MS2 run on CsLi3S2 in P-3m1 finished: formation enthalpy = -1.11 eV per atom
PET-OMat-S (machine-learned potential) run on GeSi3 in C2/m, at 4 GPa (remark: without LO-TO splitting) finished: ω_max(Γ) = 519 cm⁻¹; vs expt.: Si0.75Ge0.25 (diamond-type random alloy, Fd-3m): highest zone-centre phonon = 502 cm⁻¹ (film, 300 K, Raman scattering)
HSE06@PBE run on SnSi3O8 in C2/m finished: calculated minimum direct energy gap = 5.365 eV
vdW-DF-cx run on Sc2F3Br3 in R3 finished: lowest optical-branch frequency at the BZ center (negative for an imaginary mode) = 62.05 cm⁻¹
HSE06@PBE run on AlBN2 in R3m, -0.5% uniaxial strain along [0001] finished: calculated energy band gap = 4.49 eV
PET-OMat-S (machine-learned potential) run on WHf2GeO8 in P2 (remark: without LO-TO splitting) finished: ω_max(Γ) = 823 cm⁻¹
DFT-LDA run on InB3N4 in Pmm2 finished: density of electronic states g(E) within roughly 0.2 eV on either side of the Fermi level = 0.118 states/eV per atom
MACE-MPA-0 (machine-learned potential) run on RuBiO3 in R3m finished: V/N = 13.5 A^3/atom
DFT (PBE) run on hcp Nb in P63/mmc finished: density of electronic states g(E) within roughly 0.2 eV on either side of the Fermi level = 1.336 states/eV per atom, ⟨vF⟩ = 5.061 10⁵ m/s
rVV10 run on PbCoH3 in Cmcm finished: unit-cell edge length a = 3.301 angstrom, cell length b = 14.01 angstrom, lattice parameter c = 5.074 angstrom, crystal density = 7.623 g/cm³, avg. NN distance rNN = 1.497 angstrom, shortest Co nearest-neighbour distance = 1.604 angstrom
MACE-MPA-0 (machine-learned potential) run on ReTiB in Fmmm finished: formation enthalpy = -0.55 eV per atom
PET-OMat-S (machine-learned potential) run on Pb2Se2VO8Cl in P2_1 finished: V/N = 16.6 A^3/atom; vs expt.: volume = 15.75 Å³/atom (293 K, diffraction)